Calculated properties

Calculations on NbW4 (space group Fmmm) (under uniaxial strain of -3% in the [010] direction) with LDA yield an electronic DOS in a window of about ±0.2 eV centered on the Fermi energy of 0.419 states/eV per atom.

With PBEsol, we obtain for ordered SrHf0.5Ti0.5O3 (space group C2/m) a mean distance between the titanium site and the 6 closest atoms of 1.961 angstrom.

With r²SCAN+rVV10, we obtain for Ti2TaMoAl12 (space group P4/mmm) ([110]–[001] shear strain: +4.5%) an electronic DOS in a window of about ±0.4 eV centered on the Fermi energy of 0.288 states/eV per atom.

Calculations on Ruddlesden-Popper Sr3Mn2O7 with revPBE yield a net spin moment of 0.50 μB per atom.

Calculations on Ba3TaTi2O9 (space group P4/mmm) with revPBE (remark: doubtful: it includes the strain energy of another functional's geometry) yield a formation enthalpy of -3.01 eV atom⁻¹.

Calculations on germanium antimonide (space group Fm-3m) (lattice fixed to that of SnSb) with PET-OMat-S (machine-learned potential) yield a G_Hill of 13.95 GPa, a Hill-averaged Young's modulus of 35.06 GPa, a C11 of 55.13 GPa, a C12 of 8.41 GPa, a C44 of 9.75 GPa and a Poisson's ratio from the Hill-averaged bulk and shear moduli of 0.256.

With LDA, we obtain for ZrSnO4 (space group P-3m1) (+0.75% (0001) biaxial strain) a volume of 13.2 A^3/atom.

With PET-OMat-S+D3(BJ) (machine-learned potential), we obtain for Cs2NaInCl6 (space group Fm-3m) a speed of sound (longitudinal, polycrystalline) of 3.378 km/s, a transverse wave speed c_T in a polycrystalline solid of 1.946 km/s and a Debye temperature from elastic wave velocities of 208.0 K.

With WC, we obtain for ZnGeCSe (space group I212121) (remark: doubtful: the gap is so narrow that the bands may be crossed or inverted) a calculated band gap of 0.04 eV.

With GFN1-xTB (tight binding), we obtain for Al3PAs2 (space group Cm) a bulk modulus B_0 of 68 GPa.

With PBEsol, we obtain for B2 AuGd a net spin moment of 3.56 μB per atom.

Calculations on Lu3Mn3Ga2Si (space group P-6) with PET-OMat-S (machine-learned potential) yield a volume of 18.3 A^3/atom. Experimentally, Lu3Mn3Ga2Si (P-62m) has a volume of 18.78 Å³/atom (diffraction).

With revPBE+D3(BJ), we obtain for ordered Sn0.25Si0.75O2 (space group C2) (-3.6% (001) biaxial strain) a calculated direct band gap of 3.639 eV.

Calculations on ordered YSc0.5In0.5N2 (space group I4/mmm) (+2% biaxial strain in (110), no Poisson relaxation) with PBE (remark: without LO-TO splitting) yield a top zone-centre optical mode of 455 cm-1.

Calculations on RbFe2TaO6 (space group Imm2) with r2SCAN yield a largest local magnetic moment (spin contribution) of 3.980 μB.

Calculations on OsRuAs4 (space group P2/m) ([001] axis strained by +1.5%, remaining dimensions unchanged) with PET-MAD-S 1.6 (machine-learned potential) yield a strain energy per atom of 4.497 meV/atom and a σ (uniaxial, tension positive) of 5.451 GPa.